Mg3Al2Se6 [R-3m] was studied in r2SCAN+rVV10, where its calculated VBM–CBM gap equals 1.87 eV.
monoclinic Cd3STe2 [Cc, no. 9] was studied in HSE06, where its calculated VBM–CBM gap equals 1.54 eV.
Within an optimally tuned hybrid with spin-orbit coupling, ferroelectric Bi2Nb2O9Sr is found to have a calculated VBM–CBM gap of 4.05 eV. As measured, it has a band gap of 3.43 eV (orthorhombic).
tetragonal Br2CsF [P4/mmm, no. 123] was studied in HSE06+D3, where its calculated VBM–CBM gap equals 3.25 eV.
Within r2SCAN+rVV10, SnSbTe3 [P21/m] is found to have a calculated VBM–CBM gap of 0.00 eV.
tetragonal GaTi2W [P4/mmm, no. 123] was studied in r2SCAN+rVV10, where its calculated VBM–CBM gap equals 0.00 eV.
orthorhombic Mg6Pb2Si [Immm, no. 71] was studied in r2SCAN (remark: without spin-orbit coupling), where its calculated VBM–CBM gap equals 0.20 eV.
orthorhombic InSbSe [Pbam, no. 55] was studied in G0W0 with spin-orbit coupling, where its calculated VBM–CBM gap equals 1.16 eV.
Within HSE06, monoclinic C3KN3O4 [C2/m, no. 12] is found to have a calculated VBM–CBM gap of 1.61 eV.
cristobalite-type BAsO4 [I-4] was studied in evGW0, where its calculated VBM–CBM gap equals 8.74 eV.
BaAu5 [P6/mmm] was studied in revTPSS, where its calculated VBM–CBM gap equals 0.00 eV. Measurements on it find a band gap of 0 eV (a metal, no gap).
cubic CrGe [P2_13, no. 198] was studied in r2SCAN, where its calculated VBM–CBM gap equals 0.00 eV.
Within HSE06, monoclinic CaAl(HPO4)(PO4)·2H2O [P2_1, no. 4] is found to have a calculated VBM–CBM gap of 7.12 eV.
Within r2SCANh, monoclinic Ge23MnO48 [C2, no. 5] is found to have a calculated VBM–CBM gap of 2.62 eV.
Within GW (G0W0 from r2SCAN), monoclinic As3Be2Ge2P [C2, no. 5] (start: r²SCAN) is found to have a calculated VBM–CBM gap of 1.51 eV.
Within HSE06, rhombohedral C2CdO6Zn [R-3, no. 148] is found to have a calculated VBM–CBM gap of 5.30 eV.
Within HSE06, triclinic C8CrN32Si15 [P1, no. 1] is found to have a calculated VBM–CBM gap of 3.22 eV.
orthorhombic S2Sb2Se [Pnma, no. 62] was studied in HSE06, where its calculated VBM–CBM gap equals 0.73 eV. Experimentally, S2Sb2Se (alloy, Pnma) has a band gap of 1.42 eV (film, optical transmission).
Within HSE06, orthorhombic La2STe2 [Pnma, no. 62] is found to have a calculated VBM–CBM gap of 0.68 eV.
Within HSE06, orthorhombic F5HoK2 [Pnma, no. 62] (remark: 4f levels left out) is found to have a calculated VBM–CBM gap of 9.35 eV.
Within r2SCAN, cubic CoLa6Sn2 [Fm-3m, no. 225] is found to have a calculated VBM–CBM gap of 0.00 eV.
triclinic Al6GaIn17O36 [P1, no. 1] was studied in HSE06, where its calculated VBM–CBM gap equals 3.36 eV.
Within HSE06, Cu2ZnSiSe4 [I-42m] is found to have a calculated VBM–CBM gap of 1.61 eV. Experimentally, Cu2ZnSiSe4 (wurtz-stannite, Pmn21) has a band gap of 2.2 eV (300 K, indirect).
Within HSEsol, cubic Ag3O4P is found to have a calculated VBM–CBM gap of 1.69 eV.